crystal & space group & case & measured & method & result \\
\hline
lithium strontium germanide LiSr$_{2}$Ge$_{3}$ & Pnnm & - & - & DFT-r2SCAN & N(E) within ~0.4 eV of E$_{F}$ 0.203 states/eV per atom \\
2H-GaS & - & ultrathin sheet, 1 monolayer & GaS (2H hexagonal, P63/mmc): band gap = 2.7 eV (few layers, 5 layers, spectroscopic imaging ellipsometry) & rev-vdW-DF2 & theoretical band gap 2.50 eV \\